DFT results

DFT (PBE) gives PbAu2Na2Ge (Cm) a volume of 23.7 Å³ per atom.
PBE+D3(BJ) predicts that FeSbS4 (P-6m2) has a volume of 18.9 Å³ per atom.
DFT (PBEsol) predicts that Ni4Ir4Ge3Si5 (Pm) has a volume of 13.6 Å³ per atom.
MACE-MPA-0+D3(BJ) (machine-learned potential) predicts that rocksalt silver bromide (Fm-3m) has a volume of 23.7 Å³ per atom. Measurements on AgBr (Fm-3m) find a volume of 24.07 Å³/atom (diffraction).
PET-OMat-S+D3(BJ) (machine-learned potential) predicts that K5PH2 (P4/mmm) has a volume of 31.8 Å³ per atom.
SevenNet-l3i5 (machine-learned potential) gives SnSi2O6 (C2) (+2.4% biaxial strain in the (100) plane) a volume of 15.2 Å³ per atom.
RPBE predicts that HfGeN2 (P4/mmm) has a volume of 12.2 Å³ per atom.
DFT (PBE) predicts that AuPd (R-3m) (+1.6% biaxial strain in the (0001) plane) has a volume of 17.0 Å³ per atom.
DFT (PBE) gives NiCo2As3 (P63/mcm) a volume of 14.0 Å³ per atom.
DFT (r2SCAN) predicts that Li2AgGe (R-3m) (at 3 GPa) has a volume of 14.5 Å³ per atom. In experiments on Li2AgGe (R-3m) at ambient pressure, the volume is 15.20 Å³/atom (150 K, diffraction).
DFT (PBE) predicts that WSnO5 (Pmn21) has a volume of 14.5 Å³ per atom.
DFT (PBEsol) gives Hg4S3Te (P-4m2) (P-4m2 order) a volume of 27.6 Å³ per atom.
rev-vdW-DF2 gives ScGe2SbTe5 (P3m1) (+3% biaxial strain in the (0001) plane) a volume of 30.2 Å³ per atom.
DFT (PBEsol) predicts that CsCl-type ZnY has a volume of 21.8 Å³ per atom. Experimentally, it has a volume of 22.90 Å³/atom (diffraction).
PET-MAD-S 1.6 (machine-learned potential) gives Ag5FBr4 (I4/mmm) (at 6 GPa) a volume of 21.3 Å³ per atom.
DFT (PBE) predicts that fluorite-type CuAl2 (at 20 GPa) has a volume of 14.0 Å³ per atom. Experimentally, CuAl2 (I4/mcm) at ambient pressure has a volume of 14.96 Å³/atom (diffraction).
DFT (PBEsol) predicts that VHfO4 (Pmn21) has a volume of 11.1 Å³ per atom.
DFT (LDA) predicts that cubic boron phosphide has a volume of 11.3 Å³ per atom. Experiment gives BP (F-43m) a volume of 11.68 Å³/atom (diffraction).
DFT (PBE) gives RbKLa2Te4 (C2/m) a volume of 40.7 Å³ per atom.
MACE-MPA-0+D3(BJ) (machine-learned potential) gives germanium difluoride (GeF2) (Pnma) (+1.5% biaxial strain in the (001) plane) a volume of 17.8 Å³ per atom. Experimentally, unstrained GeF2 (P212121) has a volume of 16.73 Å³/atom (diffraction).
MACE-MPA-0 (machine-learned potential) predicts that Mn4ZnCdO8 (F222) (remark: doubtful) has a volume of 12.1 Å³ per atom.
r2SCAN+D3(BJ) predicts that lanthanum copper oxyselenide (LaCuOSe) (P4/nmm) (-2.4% biaxial strain in the (001) plane) has a volume of 17.4 Å³ per atom. When unstrained LaCuOSe (P4/nmm) is measured, the volume is 18.19 Å³/atom (diffraction).
PET-OMat-S (machine-learned potential) predicts that Fe2BiTiO6 (R3) has a volume of 12.2 Å³ per atom.
MEAM (force field) predicts that NiCo2Fe3 (P4/mmm) has a volume of 11.6 Å³ per atom.
PBE+D3(BJ) predicts that Sn4S5Se3 (Cm) (at 1 GPa) has a volume of 23.1 Å³ per atom.
MACE-MPA-0 (machine-learned potential) predicts that Ga4AsN3 (P-43m) has a volume of 14.3 Å³ per atom.
DFT (LDA) predicts that GaKGeO4 (P63) has a volume of 15.0 Å³ per atom.
rev-vdW-DF2 gives Sn3Si3C4Ge2 (P3m1) (+0.5% uniaxial strain along [1-100]) a volume of 16.9 Å³ per atom.
MACE-MPA-0 (machine-learned potential) predicts that rutile chromium dioxide (started as rutile) has a volume of 10.1 Å³ per atom. As measured, it has a volume of 9.50 Å³/atom (diffraction).
SevenNet-0 (machine-learned potential) gives Ni3CoGe2Si2 (P4mm) a volume of 12.4 Å³ per atom.
DFT (PBEsol) predicts that NbTa3O8 (Immm) has a volume of 11.7 Å³ per atom.
WC predicts that bcc calcium has a volume of 40.4 Å³ per atom. In experiments on Ca (Fm-3m), the volume is 43.63 Å³/atom (299 K, diffraction).